DFT results

* C: diamond with 1 N, 2 Si and 1 H added, and 4 C removed, in charge state −1, structure 63d8aa: r2SCAN energy from the start -0.76 eV
* hexagonal CsTa2Se4 (P-6m2, #187): PBE volume 28.0 Å³/atom
* ZrO2: monoclinic ZrO2 with 3 O removed, in charge state +1, structure 4c6fad: our DFT code (PBEsol) energy from the start 0.18 eV
* Cu2Al (Fddd): r2SCAN formation energy -0.18 eV/atom [experiment: Cu2Al (phase not stated): formation enthalpy = -16.5 kcal/mol, or -0.239 eV/atom (298 K)]
* Ni4ZnSb2 (P42/mnm): a learned potential, on a structure that the potential relaxed and DFT didn't volume by a learned potential, on a structure that it relaxed and DFT didn't 15.00 Å³ per atom, formation energy by a learned potential, on a structure that it relaxed and DFT didn't -0.181 eV per atom, energy above rivals by a learned potential, on a structure that it relaxed and DFT didn't 115 meV per atom
* rhombohedral PbMgF6 (R-3, #148): HSE06 computed least direct gap 5.49 eV
* tetragonal SnClF (P4/nmm, #129): r2SCAN volume 19.7 Å³/atom [experiment: SnClF (Pnma): volume = 22.59 Å³/atom (diffraction)]
* TiN on 1.8 nm HfO2 and 0.4 nm SiO2, cap plane with 1 Sc, oxygen plane with 3 N: VASP (PBE) threshold voltage 0.186 V, log10 of the gate leakage -1.59 A/cm², channel charge 10.7 10¹²/cm², effective work function 4.38 eV
* orthorhombic LiCuMgCl4 (Imma, #74): r2SCAN+rVV10 magnetic moment 0.00 μB/atom
* monoclinic ordered GeTe0.5S1.5(001) (C2, #5): r2SCAN+rVV10 surface energy 0.45 J/m2
* tetragonal CaMgPd6 (P4/mmm, #123): r2SCAN magnetic moment 0.00 μB/atom
* Si: silicon with 1 C and 2 Si added, structure 5b0747: our DFT code (PBEsol) energy from the start 1.08 eV